Calculated properties

| formula | symmetry | experimental value | method | volume per atom [Å^3/atom] |
|---|---|---|---|---|
| orthorhombic intermetallic LaAu$_{2}$ | Imma, #74 | - | DFT-r2SCAN | 24 |
| orthorhombic gallium selenide (GaSe) | Amm2, #38 | GaSe (P63/mmc): volume = 24.24 Å³/atom (diffraction) | r2SCAN+D3(BJ) | 24 |